We ran PET-MAD-S 1.6 (machine-learned potential) on Y4PSe3 (No. 221) and found that its G_Hill is 33.05 GPa, its modulus of elasticity (Hill average) is 86.35 GPa, its elastic stiffness coefficient c11 is 185.5 GPa, its elastic stiffness coefficient c12 is 18.65 GPa and its elastic stiffness coefficient c44 is 15.74 GPa.
We ran PBEsol on Au3Ag3Sb2 (No. 160) (at 16 GPa) and found that its density of states N(E) averaged over approximately EF ± 0.2 eV is 0.391 states/eV per atom.
When CdHgSTe (No. 160) is calculated with Stillinger-Weber (force field), the volume is 29.0 A^3/atom.
When Ga4InP3As2 (No. 160) is calculated with PBEsol, the hole effective mass (harmonic mean over directions) is 0.142 m_0.
When Ga4InAs2Sb3 (No. 119) (+1.6% biaxial strain in the (001) plane) is calculated with PBEsol, the lattice constant a is 4.333 Å, the cell length c is 29.52 Å, the density is 5.446 g/cm^3, the average distance from each atom to its closest neighbor is 2.590 Å, the shortest Ga–neighbor distance in the first coordination shell is 2.534 Å and the maximum first-shell bond length around gallium is 2.642 Å.
We ran PBEsol on Ta2SiGe (No. 25) and found that its density of states N(E) averaged over approximately EF ± 0.2 eV is 0.361 states/eV per atom, its average vF is 6.923 10⁵ m/s, its G_Hill is 55.33 GPa, its modulus of elasticity (Hill average) is 151.1 GPa, its νH is 0.366 and its longitudinal wave speed cL in a polycrystal is 4.675 km s⁻¹.
We ran PBEsol on SnZrBa2O6 (No. 123) (-2% uniaxial strain along [001]) and found that its volume is 14.3 A^3/atom.
We ran PBE on β-Li3N (+0.75% biaxial strain in the (10-10) plane) and found that its mean electronic dielectric constant ε∞ is 5.356 and its direction-averaged n(0) is 2.314. In experiments on unstrained Li3N (P6/mmm), the refractive index is 2.12 (at 589 nm).
When 19H-SiC (P3m1) is calculated with r2SCAN, the heat of formation is -0.36 eV/atom. Experimentally, SiC (phase not stated) has a formation enthalpy of -65.3 kJ/mol (298 K, marked uncertain).
We ran PBE on CdY2P2Br2 (No. 160) (-1.5% biaxial strain in the (0001) plane) and found that its calculated energy band gap is 0.38 eV.
We ran LDA on InTe (R3m) and found that its volume is 33.7 A^3/atom. In experiments on InTe (Fm-3m), the volume is 29.22 Å³/atom (diffraction).
When InSc3O6 (No. 146) is calculated with PBEsol, the heat of formation is -3.10 eV/atom.
We ran rev-vdW-DF2 on Ge8S2Se5Te (Pm) and found that its heat of formation is -0.25 eV/atom.
We ran PET-OMat-S+D3(BJ) (machine-learned potential) on WS2 (P63/mmc) (+4.5% uniaxial strain along [1-100]) and found that its ΔE vs. the undeformed cell is 22.79 meV atom⁻¹ and its σ_uniaxial (tensile > 0) is 9.030 GPa.
When PdCs2I6 (No. 139) (-1% biaxial strain in the (001) plane) is calculated with r2SCAN, the calculated minimum vertical band gap is 0.654 eV.
We ran r2SCAN on Al2GaAsSb2 (No. 44) and found that its hole effective mass (harmonic mean over directions) is 0.163 m_0.
When As2CO5 (No. 44) is calculated with PBE+D3(BJ), the hole effective mass (harmonic mean over directions) is 1.710 m_0.
We ran r2SCAN on Ag2Na (No. 227) (at 2.5 GPa) and found that its density of states N(E) averaged over approximately EF ± 0.2 eV is 0.261 states/eV per atom.
When ZnAl2O4 (Fd-3m) (on the lattice of ZnGa2O4) is calculated with r2SCAN, the νH is 0.218, the longitudinal wave speed cL in a polycrystal is 8.047 km s⁻¹, the transverse wave speed cT in a polycrystalline solid is 4.832 km s⁻¹ and the Debye temperature (elastic) is 730.7 K.
When a 2D sheet of W3MoS2Se6 is calculated with PBEsol (remark: doubtful), the valence band maximum below the vacuum level is 5.47 eV.
When IrLaGe3 (No. 107) is calculated with PBEsol, the volume is 20.2 A^3/atom.
When CoCr3Zn2O8 (No. 12) is calculated with r2SCAN, the net spin moment is 0.21 μB per atom.
We ran PET-MAD-S 1.6 (machine-learned potential) on TiIrSi2 (P21/m) (+2% biaxial strain in the (001) plane, other dimensions held) and found that its ΔE vs. the undeformed cell is 12.82 meV atom⁻¹ and its mean in-plane stress σ∥ (positive = tensile) is 6.919 GPa.
We ran GFN1-xTB (tight binding) on In5P2As2Sb (No. 119) and found that its volume is 28.6 A^3/atom.
When a 2D sheet of CdI2 (+0.8% biaxial strain in its plane) is calculated with MS2, the calculated energy band gap is 2.89 eV.
We ran PET-MAD-S 1.6 (machine-learned potential) on VWC2 (No. 25) (-0.75% biaxial strain in the (100) plane) and found that its ΔE vs. the undeformed cell is 2.363 meV atom⁻¹ and its mean in-plane stress σ∥ (positive = tensile) is -5.051 GPa.
When Ga4AsSb3 (Cm) (at 1 GPa) is calculated with LDA, the volume is 26.3 A^3/atom.
We ran PBE+U on Fe11Gd3B4 (No. 191) and found that its net spin moment is 0.17 μB per atom.
We ran PBE on NbTi3 (No. 38) and found that its density of states N(E) averaged over approximately EF ± 0.2 eV is 1.573 states/eV per atom, its average vF is 2.656 10⁵ m/s and its energy relative to the Pm-3m phase is -34.26 meV atom⁻¹.
When BeZnSe2 (R3m) is calculated with PBE+D3(BJ), the calculated minimum vertical band gap is 2.347 eV.
We ran GFN1-xTB (tight binding) on GeSi3 (No. 42) (+1% biaxial strain in the (100) plane) and found that its ΔE vs. the undeformed cell is 1.949 meV atom⁻¹ and its mean in-plane stress σ∥ (positive = tensile) is 1.320 GPa.
When Sc2O2Se (I4/mmm) is calculated with PBE, the calculated energy band gap is 1.19 eV.